{"formula": "Hf3TaCN3", "sg": "Pmmm", "xc": "MACE-MPA-0 (machine-learned potential)", "volume [Å³ per atom]": 12}
{"formula": "pyrite-type SiO2", "sg": "Pa-3", "case": "at 1.5 GPa", "observed": "SiO2 (amorphous) at ambient pressure: electronic permittivity = 2.25; SiO2 (phase not stated) at ambient pressure: size of the birefringence = 0.009; SiO2 (quartz, P3121) at ambient pressure: refractive index = 1.544 (at 589 nm, birefringent)", "xc": "DFT-PBEsol", "lowest optical phonon at the zone centre (negative if imaginary) [cm⁻¹]": 322.0, "mean electronic relative permittivity": 4.051, "long-wavelength refractive index (mean over directions)": 2.013, "birefringence (extraordinary less ordinary index)": 0.000}
{"formula": "BaCu2Ni", "sg": "R3m", "xc": "DFT-PBEsol", "density of states within about 0.2 eV of the Fermi level [states/eV per atom]": 0.559, "mean Fermi velocity [10⁵ m/s]": 4.747, "shear modulus (Hill average) [GPa]": 24.88, "Young's modulus (Hill average) [GPa]": 66.18, "elastic constant C11 [GPa]": 150.2, "elastic constant C12 [GPa]": 56.42}
{"formula": "AlPO4", "sg": "Cmcm", "observed": "AlPO4 (P3221): volume = 12.88 Å³/atom (298 K, diffraction)", "xc": "OFR2", "volume [Å³ per atom]": 10}
{"formula": "InAl2P2Sb", "sg": "P3m1", "case": "+3.6% biaxial strain in the (0001) plane", "xc": "vdW-DF2", "density of states within about 0.2 eV of the Fermi level [states/eV per atom]": 0.086, "energy relative to the unstrained cell [meV/atom]": 21.06, "mean in-plane stress, positive in tension [GPa]": 3.296}
{"formula": "ReMoB2", "sg": "Amm2", "xc": "SOGGA11", "theoretical band gap [eV]": 0.0}
{"formula": "PdPt4Ag4", "sg": "I4/mmm", "xc": "DFT-PBEsol", "density of states within about 0.4 eV of the Fermi level [states/eV per atom]": 0.789, "shear modulus (Hill average) [GPa]": 58.92, "Young's modulus (Hill average) [GPa]": 160.6, "elastic constant C11 [GPa]": 290.5, "elastic constant C12 [GPa]": 121.8, "elastic constant C13 [GPa]": 170.9}
{"formula": "chalcopyrite copper indium telluride", "observed": "volume = 29.33 Å³/atom (diffraction)", "xc": "r²SCAN+SOC", "volume [Å³ per atom]": 30}